First-principles data

When hexagonal Ba2Cl6Sr in #189 is calculated with DFT-LDA, the hole mass (harmonic mean over directions) is 1.072 m_e, the shear modulus (Hill average) is 21.67 GPa, the Young's modulus (Hill average) is 56.74 GPa, the elastic constant C11 is 80.58 GPa and the elastic constant C12 is 39.72 GPa.
We ran HSEsol on MgCdSn2P2As2 in P1 (+3% uniaxial strain along [100]) and found that its lowest optical phonon at the zone centre (negative if imaginary) is 62.63 cm⁻¹.
We ran MACE-MPA-0 (machine-learned potential) on orthorhombic BeHgTe3Zn in #44 and found that its formation energy is -0.31 eV/atom.
We ran OFR2 on SrPtSb-type AsBaPt and found that its volume is 25.4 Å³/atom.
We ran r²SCAN on Cd2Zn3Te5 in I-4m2 and found that its calculated smallest direct gap is 1.419 eV. In the lab, Cd0.4Zn0.6Te (alloy, zinc blende, F-43m) shows an optical gap of 1.7 eV (film, direct; thermally evaporated, annealed at 400 C in Ar, UV-VIS-NIR spectroscopy).
We ran r²SCAN+D3(BJ) on trigonal F2N2O6Zr in #164 and found that its formation energy is -1.01 eV/atom.
When tetragonal Cl2Li4O in #139 is calculated with r²SCAN+D3(BJ)-ATM, the calculated band gap is 6.04 eV.
When cubic Co2FeGa in #225 is calculated with DFT-LDA, the net magnetic moment is 1.20 μB/atom. In experiments on it, the saturation moment per atom is 1.29 μB.
When Ti5S2Se6Te2 in P3m1 is calculated with vdW-DF3-opt2, the density of states within about 0.4 eV of the Fermi level is 0.449 states/eV per atom.
When trigonal C2Hf3Si2V in #156 is calculated with HISS, the calculated band gap is 0.00 eV.
We ran GGA-PBEsol on orthorhombic Se6TeZn7 in #44 and found that its mean electron effective mass is 0.09 m_e.
When tetragonal CsHgNaS2 in #119 is calculated with HSE, the calculated band gap is 1.82 eV.
We ran MN12-SX on orthorhombic Al2GaN3 in #71 (uniaxial [010] strain of -2.4%, laterally clamped) and found that its calculated band gap is 4.74 eV. In experiments on Al2GaN3 (alloy, P63mc), the band gap is 4.87 eV (film, optical transmittance and reflectance).
When Y4Cu4O4SSe3 in P4mm is calculated with GGA-PBEsol, the static dielectric constant is 19.9.
When Z-phase TaCrN in P4/nmm (+1% biaxial strain in the (100) plane, other dimensions held) is calculated with r²SCAN, the lowest optical phonon at the zone centre (negative if imaginary) is 108.8 cm⁻¹.
We ran GFN1-xTB (tight binding) on B3NP2 in Imm2 (remark: without LO-TO splitting) and found that its highest zone-center phonon frequency is 914 cm-1.
We ran BEEF-vdW on rhombohedral HgPb3Se2Te2 in #166 (remark: doubtful: it includes the strain energy of another functional's geometry) and found that its formation energy is -0.31 eV/atom.
We ran PET-OMAD-S (machine-learned potential) on Li2O in Pnma (+1.6% uniaxial strain along [100]) and found that its volume is 7.7 Å³/atom. When unstrained Li2O (Fm-3m) is measured, the volume is 8.18 Å³/atom (diffraction).
We ran MS2 on rhombohedral F6GaV in #148 (+2.25% biaxial strain parallel to (0001), zero out-of-plane strain) and found that its calculated band gap is 1.43 eV.
We ran B1WC on rhombohedral CdMgO2 in #160 (+1.2% isotropic strain within the (0001) plane) and found that its calculated band gap is 1.99 eV.
We ran HSE on orthorhombic CuLiZn2 in #71 and found that its transverse speed of sound in a polycrystal is 2.595 km/s and its elastic Debye temperature is 362.0 K.
We ran DFT-LDA on tetragonal As4BeGeMnSi in #82 and found that its density of states within about 0.2 eV of the Fermi level is 0.139 states/eV per atom, its spin polarisation near the Fermi level is -1.53 % and its largest spin moment on one atom is 3.887 μB.
When orthorhombic B4HfNi4Zr in #65 (under +1.2% shear between [001] and [010]) is calculated with r²SCAN, the density of states within about 0.2 eV of the Fermi level is 0.514 states/eV per atom, the energy relative to the unstrained cell is 0.779 meV/atom and the shear stress is 2.083 GPa.
We ran PET-OMat-S (machine-learned potential) on cubic IrMgMnZr in #216 and found that its shear modulus (Hill average) is 35.14 GPa, its Young's modulus (Hill average) is 95.81 GPa, its elastic constant C11 is 128.5 GPa, its elastic constant C12 is 111.1 GPa, its elastic constant C44 is 80.14 GPa and its Poisson's ratio (Hill average) is 0.363.
When rhombohedral Cl6Li2RbY in #148 (6 GPa) is calculated with r²SCAN+D3(BJ)-ATM, the lowest optical phonon at the zone centre (negative if imaginary) is 50.29 cm⁻¹, the mean electronic relative permittivity is 2.780, the long-wavelength refractive index (mean over directions) is 1.667 and the birefringence (extraordinary less ordinary index) is -0.075.
When monoclinic Ag2HgS3SeSn in #8 (+1% axial strain in the [010] direction) is calculated with HSE, the volume is 25.8 Å³/atom.
We ran HSE on orthorhombic Al3GaMo4Zr4 in #38 (-1.2% isotropic strain within the (001) plane) and found that its calculated band gap is 0.00 eV.
We ran r²SCAN+SOC on CsNa2SbSeS3 in Cm and found that its hole mass (harmonic mean over directions) is 1.940 m_e and its energy of mixing from CsNa2SbSe4 and CsNa2SbS4 in the I-42m structure is 0.843 meV/atom.
When trigonal S5Sn2TeW in #156 is calculated with DFT-LDA, the density of states within about 0.2 eV of the Fermi level is 0.170 states/eV per atom.
We ran GGA-PBEsol on hexagonal Al5CuRu4 in #187 and found that its elastic constant C33 is 335.5 GPa, its elastic constant C44 is 109.9 GPa, its Poisson's ratio (Hill average) is 0.267, its longitudinal speed of sound in a polycrystal is 6.565 km/s, its transverse speed of sound in a polycrystal is 3.700 km/s and its elastic Debye temperature is 512.0 K.
We ran r²SCAN on tetragonal HgS in #136 and found that its volume is 27.3 Å³/atom. In the lab, HgS (F-43m) shows a volume of 25.05 Å³/atom (diffraction).
When rhombohedral Nb5W2 in #166 is calculated with PET-OMAD-S (machine-learned potential), the volume is 17.0 Å³/atom.